| crystal | symmetry | case | measured | method | remark | result |
|---|---|---|---|---|---|---|
| TaAsO5 | P4/nmm | uniaxially strained by -3.6% along [110] | - | GGA-PBEsol | - | average volume per atom 12.6 A^3/atom |
| Zr3PtGa5 | P-62m | - | - | HSE | doubtful: it includes the strain energy of another functional's geometry | ΔHf -0.77 eV per atom |
| Si6CSn5 | C2 | - | - | PET-OMAD-S (machine-learned potential) | - | shear modulus (VRH average) 35.34 GPa; E_VRH 90.92 GPa; highest zone-center phonon frequency of the computed cell 637.9 cm-1; VRH Poisson's ratio 0.286; longitudinal acoustic velocity (polycrystalline average) 5.034 km s⁻¹; polycrystalline transverse sound velocity 2.754 km s⁻¹ |
| ordered Mg0.25Cd0.75Se0.25S0.75 | Amm2 | - | - | GGA-PBEsol | - | average volume per atom 25.1 A^3/atom |
| LaPtIn3 | Fmm2 | - | - | DFT-LDA | - | D(E) averaged from about 0.4 eV below to about 0.4 eV above EF 0.489 states/eV per atom |
| CdTe | P3m1 | - | CdTe (F-43m): volume = 34.01 Å³/atom (diffraction) | Stillinger-Weber (force field) | - | average volume per atom 34.0 A^3/atom |
| Sr2SnO4 | Cmce | -2% biaxial strain in the (100) plane | - | mBEEF | - | average volume per atom 14.7 A^3/atom |
| Re2FeAl | Pmmm | - | - | r²SCAN | - | D(E) averaged from about 0.4 eV below to about 0.4 eV above EF 0.711 states/eV per atom; spin polarisation near the Fermi level -17.97 %; highest spin magnetic moment among all atomic sites 2.556 Bohr magnetons |